Computed values

We ran GGA-PBEsol on the Nb-Ta-Co compound NbTaCo4 (space group F-43m) and found that its ρ is 11.58 g/cc, its average nearest-neighbour interatomic distance is 2.478 angstrom, its a is 6.636 angstrom and its average Ta-site bond length (16 nearest neighbors) is 2.781 angstrom.
We ran GGA-PBEsol on zirconium copper selenide (Zr2CuSe4) (space group Fd-3m) (biaxially strained by +0.5% in the (110) plane) and found that its ρ is 5.918 g/cc, its average nearest-neighbour interatomic distance is 2.450 angstrom, its distance from selenium to the closest atom in its first coordination shell is 2.353 angstrom, its distance from selenium to the furthest atom in its first coordination sphere is 2.354 angstrom and its strain along the (110) plane normal is -0.573 %.
When gallium indium oxide (GaInO3) (space group R32) is calculated with GGA-PBEsol, the ρ is 6.885 g/cc, the average nearest-neighbour interatomic distance is 2.031 angstrom, the a is 5.284 angstrom, the unit-cell parameter c is 13.92 angstrom and the average In-site bond length (6 nearest neighbors) is 2.183 angstrom.
When rock-salt CoH is calculated with GGA-PBE, the ρ is 7.861 g/cc, the average nearest-neighbour interatomic distance is 1.850 angstrom, the a is 3.700 angstrom and the average Co-site bond length (6 nearest neighbors) is 1.850 angstrom. In the lab, it shows a = 3.712 Å (powder, 95 K, neutron diffraction).
When potassium lanthanum hafnium oxide (KLaHf2O6) (space group Amm2) is calculated with GGA-PBE, the ρ is 7.430 g/cc, the average nearest-neighbour interatomic distance is 2.192 angstrom, the a is 8.299 angstrom, the lattice parameter b is 5.811 angstrom, the unit-cell parameter c is 5.848 angstrom and the average Hf-site bond length (6 nearest neighbors) is 2.079 angstrom.
When Mg2SiMoO7 (space group Cm) is calculated with GGA-PBEsol, the ρ is 3.586 g/cc, the average nearest-neighbour interatomic distance is 1.760 angstrom, the a is 6.327 angstrom, the lattice parameter b is 8.599 angstrom, the unit-cell parameter c is 4.943 angstrom and the β angle of the conventional unit cell is 101.5 °.
When LuRh2 Laves phase is calculated with GGA-PBEsol, the ρ is 12.62 g/cc, the average nearest-neighbour interatomic distance is 2.757 angstrom, the a is 7.373 angstrom and the average Lu-site bond length (16 nearest neighbors) is 3.091 angstrom. When LuRh2 (Fd-3m) is measured, a = 7.412 Å (C15 Cu2Mg type).
When lithium copper indium telluride (LiCuIn2Te4) (space group I-4) is calculated with GGA-PBE, the ρ is 5.173 g/cc, the average nearest-neighbour interatomic distance is 2.690 angstrom, the a is 6.371 angstrom, the unit-cell parameter c is 12.82 angstrom and the average Te-site bond length (4 nearest neighbors) is 2.768 angstrom.
We ran GGA-PBEsol on CaRu2P2 (space group I4/mmm) and found that its ρ is 6.447 g/cc, its average nearest-neighbour interatomic distance is 2.479 angstrom, its a is 4.031 angstrom, its unit-cell parameter c is 9.641 angstrom and its average Ru-site bond length (4 nearest neighbors) is 2.319 angstrom. Measurements on it find a = 4.046, c = 9.771 Å (X-ray diffraction).
When LaLu2SbO6 (space group R32) is calculated with GGA-PBE, the ρ is 8.023 g/cc, the average nearest-neighbour interatomic distance is 2.203 angstrom, the a is 5.911 angstrom, the unit-cell parameter c is 14.50 angstrom and the average Lu-site bond length (6 nearest neighbors) is 2.205 angstrom.
We ran r²SCAN on barium bismuth tantalum oxide (Ba2BiTaO6) (space group P2_1/c) and found that its ρ is 8.024 g/cc, its average nearest-neighbour interatomic distance is 2.191 angstrom, its a is 8.779 angstrom, its lattice parameter b is 5.988 angstrom, its unit-cell parameter c is 5.988 angstrom and its β angle of the conventional unit cell is 90.10 °.
When cubic perovskite LiNbO3 is calculated with r²SCAN, the ρ is 4.040 g/cc, the average nearest-neighbour interatomic distance is 2.129 angstrom, the a is 3.931 angstrom and the average Li-site bond length (12 nearest neighbors) is 2.780 angstrom. As measured, LiNbO3 (ilmenite, R3c) has a density of 4.628 g/cm³ (single crystal).
When Bi2TiAlO6 (space group Fm-3m) is calculated with GGA-PBEsol, the ρ is 8.610 g/cc, the average nearest-neighbour interatomic distance is 2.062 angstrom, the a is 7.687 angstrom and the average Bi-site bond length (12 nearest neighbors) is 2.718 angstrom.
When GeSn4C5 (space group R3m) is calculated with GGA-PBEsol, the ρ is 6.483 g/cc, the average nearest-neighbour interatomic distance is 1.971 angstrom, the a is 3.219 angstrom, the unit-cell parameter c is 52.01 angstrom and the average distance from the Sn site to its first coordination shell is 2.671 angstrom.
We ran GGA-PBEsol on AlBP2 (space group Cm) and found that its ρ is 2.501 g/cc, its average nearest-neighbour interatomic distance is 2.047 angstrom, its a is 14.33 angstrom, its lattice parameter b is 3.290 angstrom, its unit-cell parameter c is 10.28 angstrom and its β angle of the conventional unit cell is 124.9 °.
When rock-salt YSb is calculated with GGA-PBE, the ρ is 5.888 g/cc, the average nearest-neighbour interatomic distance is 3.097 angstrom, the a is 6.194 angstrom and the average Sb-site bond length (6 nearest neighbors) is 3.097 angstrom. Experimentally, it has a density of 5.97 g/cm³ (298 K) and a = 6.163 Å (rock salt, powder XRD refinement).